Simulation summary

| Compound | Symmetry | System | Theory | Remark | Highest zone-center phonon frequency [cm-1] | experiment |
|---|---|---|---|---|---|---|
| In2AlP2Bi | P-3m1 | - | PBEsol | without LO-TO splitting | 280 | - |
| Al4NP2As | No. 6 | - | PET-MAD-S 1.6 (machine-learned potential) | without LO-TO splitting | 617 | - |
| PbZrO3 | No. 167 | - | PBEsol | without LO-TO splitting | 774 | - |
| baddeleyite-type TaNO | - | -2% biaxial strain in the (001) plane | PBEsol | without LO-TO splitting | 865 | unstrained TaNO (P21/c): highest zone-centre phonon = 835 cm⁻¹ (powder, Raman at ambient conditions) |
| InAl3Sb3As | No. 156 | - | PET-OMat-S (machine-learned potential) | without LO-TO splitting | 336 | - |
| KPtO6I | No. 149 | - | MACE-MPA-0+D3(BJ) (machine-learned potential) | without LO-TO splitting | 596 | - |
| Mg4HgSe2Te3 | No. 44 | on the lattice of Mg4MnSe2Te3 | HSE06 | without LO-TO splitting | 303 | - |
| Ti3LiAl2 | No. 65 | - | PBEsol | without LO-TO splitting | 437 | - |